DFT results

crystal, space group, case, experiment, theory, remark, highest phonon wavenumber at q = 0 (without LO–TO splitting) [1/cm]
IrPtGe4, P4/mmm, -, -, MACE-MPA-0 (machine-learned potential), without LO-TO splitting, 201
BaTl2S4, Cccm, -, -, PET-OMat-S (machine-learned potential), without LO-TO splitting, 304
NbPt2, Immm, "+1.6% biaxial strain in the (001) plane, other dimensions held", -, DFT-PBEsol, without LO-TO splitting, 180
LuTaO4, Cmcm, lattice parameters set to LuVO4 values, -, DFT-PBEsol, without LO-TO splitting, 909
RbKCu2Se2, P-3m1, -, -, DFT (r2SCAN), without LO-TO splitting, 185
CoRh2Au, I-4m2, -, -, DFT (r2SCAN), doubtful: the result may have an error that comes from the set-up or the analysis; without LO-TO splitting, 217
CsHO, Cmc21, "(001) biaxial strain, ε = -1.5%", -, DFT (LDA), without LO-TO splitting, 2891
Ti2Ta2C3, C2/m, lattice parameters set to Cr2Ta2C3 values, -, PET-OMat-S (machine-learned potential), without LO-TO splitting, 872
rhombohedral perovskite CsGeCl3, -, -, "highest zone-centre phonon = 237 cm⁻¹ (powder, unpolarised Raman)", DFT-PBEsol, without LO-TO splitting, 168
Ba2ScBiO6, R-3, "(0001) biaxial strain, ε = -2%", -, hybrid DFT (HSE06), without LO-TO splitting, 763
Mg2ScAu, F-43m, -, -, DFT-PBEsol, without LO-TO splitting, 284
Ca2AgAs, Fm-3m, -, -, BEEF-vdW, without LO-TO splitting, 173
MgPtPd2, P4/mmm, -, -, DFT-PBEsol, without LO-TO splitting, 273
anti-ReO3 Cu3N, -, "(110) biaxial strain, ε = +0.8%", "Cu3N (cubic anti-ReO3, Pm-3m): highest zone-centre phonon = 629.1 cm⁻¹ (film, FTIR reflectivity and transmissivity)", PBEsol+U, without LO-TO splitting, 684
TiCo2Al2, I4/mmm, -, -, DFT (r2SCAN), doubtful; without LO-TO splitting, 342
Rh5Pt, P4/mmm, -, -, DFT (r2SCAN), without LO-TO splitting, 235
Ca5B3O9F, Cm, at 6 GPa, -, DFT (r2SCAN), without LO-TO splitting, 1385
Ge7Si3, Imm2, -, -, DFT-PBEsol, without LO-TO splitting, 398
Au2N2C2SO, Pm, lattice parameters set to Ag2N2C2SO values, -, MACE-MPA-0+D3(BJ) (machine-learned potential), doubtful: it relaxed to a cell whose proportions differ from the given one's by over 8%; without LO-TO splitting, 2229
ZnPb2HgS4, P-42m, lattice parameters set to ZnCd2HgS4 values, -, PET-OMat-S (machine-learned potential), without LO-TO splitting, 346
Na3CdH5, I4/mcm, -, -, DFT (r2SCAN), without LO-TO splitting, 1588
InAlSb2, P3m1, "(0001) biaxial strain, ε = -1.5%", -, DFT-PBEsol, without LO-TO splitting, 310
BaSrCuO2Se, I4/mmm, +1% biaxial strain in the (001) plane, -, DFT (r2SCAN), without LO-TO splitting, 444
TaRe, Pm-3m, -, -, DFT-PBEsol, without LO-TO splitting, 170